Computed values

AgTiVO5 [P212121] by r²SCAN -> volume 13.1 Å³ per atom
Al2RhO5 [Cmcm] by r²SCAN -> net magnetization 0.00 μB/atom
VSnAs2 [P63/mmc] by r²SCAN+rVV10 -> density 6.76 g/cm³, formation energy with respect to competing phases 247 meV atom⁻¹, crystal binding energy relative to isolated atoms 3.77 eV per atom, density of states at the Fermi energy 0.33 per eV per atom
orthorhombic SiS2 by r²SCAN -> volume 26.6 Å³ per atom; vs measured: volume = 24.65 Å³/atom (diffraction)
Li3Be2(PO4)F4(10-11) surface [R3] by r²SCAN -> surface formation energy 0.69 J/m²
Nb4Mn3Ge [I4/mmm], double counting: fixed, bands: r2scan, kelvin: 600 by r²SCAN+DMFT at 600 K with a fixed double counting -> magnetic-ion contribution to the states at the poorer edge of the DMFT gap (0 if there is no gap or a wide band sets it) 0.00 %
ZnSe [P4/nmm], no spin by r²SCAN+rVV10 -> enthalpy of formation -0.64 eV per atom; vs measured: ZnSe (F-43m): formation enthalpy = -163.18 kJ/mol
Mo2SiO5 [R-3c] by r²SCAN -> volume 11.9 Å³ per atom